First-principles data

We ran PBE+D3(BJ) on Sn3ZrSe8 [P-3m1] and found that its theoretical density is 5.901 g/cm^3, its avg. NN distance r_NN is 2.718 Å, its lattice parameter a is 3.814 Å, its c-axis lattice parameter is 24.10 Å and its average of the 6 shortest interatomic distances from the Zr site is 2.702 Å.
When InGa [C2/m, monoclinic] is calculated with GGA-PBEsol, the theoretical density is 6.902 g/cm^3.
Measurements on AlBO3 (R-3c) find a = 4.464, c = 13.745 Å (diffraction). We ran GGA-PBEsol on calcite-type AlBO3 [R-3c] and found that its theoretical density is 3.587 g/cm^3, its avg. NN distance r_NN is 1.491 Å, its lattice parameter a is 4.475 Å, its c-axis lattice parameter is 13.74 Å and its average of the 6 shortest interatomic distances from the Al site is 1.927 Å.
As measured, NaCl (Fm-3m) has a density of 2.16 g/cm³ (300 K). We ran GGA-PBE on B2 sodium chloride [Pm3̄m, cubic] and found that its theoretical density is 2.264 g/cm^3, its avg. NN distance r_NN is 3.031 Å, its lattice parameter a is 3.499 Å and its smallest separation between any sodium atom and another atom is 3.031 Å.
We ran GGA-PBEsol on BaCuPbO₄ [I4mm, tetragonal] and found that its theoretical density is 8.155 g/cm^3, its avg. NN distance r_NN is 2.110 Å, its lattice parameter a is 3.913 Å, its c-axis lattice parameter is 12.55 Å and its average of the 9 shortest interatomic distances from the Ba site is 2.750 Å.
When IrRu₂NiGe₂ [P4̄m2, tetragonal] is calculated with GGA-PBE, the theoretical density is 11.62 g/cm^3, the avg. NN distance r_NN is 2.450 Å, the lattice parameter a is 3.702 Å, the c-axis lattice parameter is 6.237 Å and the average of the 13 shortest interatomic distances from the Ru site is 2.881 Å.
We ran GGA-PBE on ScGaN2 [P4/mmm] and found that its theoretical density is 5.470 g/cm^3, its avg. NN distance r_NN is 2.207 Å, its lattice parameter a is 3.121 Å, its c-axis lattice parameter is 4.448 Å and its average of the 6 shortest interatomic distances from the Ga site is 2.212 Å.
Experimentally, GeTe (Fm-3m) has a density of 6.14 g/cm³ (halite) and a = 6.01 Å (β, rock-salt, high-temperature phase, stable above 630-700 K). When cubic germanium telluride is calculated with GGA-PBE, the theoretical density is 6.162 g/cm^3, the avg. NN distance r_NN is 2.999 Å, the lattice parameter a is 5.999 Å and the average of the 6 shortest interatomic distances from the Ge site is 2.999 Å.